Computed values

DFT-PBEsol run on AmAs (No. 166) (remark: not the ground state) finished: total magnetic moment per atom = 0.0 μB/atom
DFT (LDA) run on CrAu₃ (No. 221), ++− spin pattern finished: total magnetic moment per atom = 0.4 μB/atom
DFT-r2SCAN run on Ni₂Fe₂Co₂Pd (No. 8), R3m chemical order, 0% hetero-pairs finished: total magnetic moment per atom = 1.6 μB/atom
Hartree-Fock run on TlCrIO₆ (No. 5), 120° spin-spiral state finished: total magnetic moment per atom = 0.0 μB/atom
DFT (LDA) run on manganese monoboride (No. 63), ε_biax = +1.6% in the (010) plane, all other strains zero (remark: doubtful: the pseudopotential, basis or grid may have caused an error) finished: total magnetic moment per atom = 0.9 μB/atom; vs measured: unstrained MnB (Cmcm): saturation moment per atom = 0.77 μB (10 K, vibrating-sample magnetometry)
DFT-PBEsol run on CrCo₂Ni₉ (No. 123) finished: total magnetic moment per atom = 0.8 μB/atom
PBEsol+SOC run on FeZn₆Ga₆ (No. 12) finished: total magnetic moment per atom = 0.1 μB/atom
LDA+U+SOC run on RbGdSeS (P2/m), on the lattice of CsGdSeS finished: total magnetic moment per atom = 1.7 μB/atom
DFT-PBEsol run on Cr3NbHf2N6 (P3m1) finished: total magnetic moment per atom = 0.6 μB/atom
DFT-HSE06 run on CoNi (Pmma), at 20 GPa finished: total magnetic moment per atom = 1.3 μB/atom; vs measured: CoNi (alloy, Fm-3m) at ambient pressure: saturation moment per atom = 1.235 μB (magnetic induction)
DFT-HSE06 run on Pb₃Ni₂O₅ (No. 65) finished: total magnetic moment per atom = 0.0 μB/atom
optB88-vdW run on CrCo2Ir2ZnGa2 (P4mm) finished: total magnetic moment per atom = 0.4 μB/atom
LDA (VWN) run on VFeNi2 (P4/mmm) (remark: doubtful) finished: total magnetic moment per atom = 0.2 μB/atom
vdW-DF run on VSb₃Te₈ (No. 166) finished: total magnetic moment per atom = 0.1 μB/atom
DFT-PBEsol run on MnNi6Zn (P-6m2) finished: total magnetic moment per atom = 0.7 μB/atom
DFT-r2SCAN run on MnRu₅Ga₄ (No. 123), at the lattice parameters of MnCo₅Ga₄ finished: total magnetic moment per atom = 0.2 μB/atom
MS1 run on NbRh₂Fe (No. 123) finished: total magnetic moment per atom = 0.8 μB/atom
DFT-PBEsol run on Sc2TiGe (Cmcm) (remark: doubtful: it relaxed to a cell whose proportions differ from the given one's by over 8%) finished: total magnetic moment per atom = 0.3 μB/atom
r2SCAN+SOC run on TiIn₂AlO₆ (No. 146) finished: total magnetic moment per atom = 0.1 μB/atom
DFT-PBEsol run on SmCo₂P₂ (No. 139), uniaxially strained by +1.6% along [001], zero transverse strain finished: total magnetic moment per atom = 1.4 μB/atom
HSE12s run on neptunium antimonide (No. 225) finished: total magnetic moment per atom = 1.9 μB/atom
TASK run on Sc2FeCo3 (R-3m), +1.6% biaxial strain in the (0001) plane, other dimensions held finished: total magnetic moment per atom = 0.8 μB/atom
DFT-HSE06 run on Sr₂VO₄ (No. 139), at the lattice parameters of Sr₂SiO₄ finished: total magnetic moment per atom = 0.1 μB/atom
DFT-HSE06 run on Mn₂FePtNi₈ (No. 8) finished: total magnetic moment per atom = 1.4 μB/atom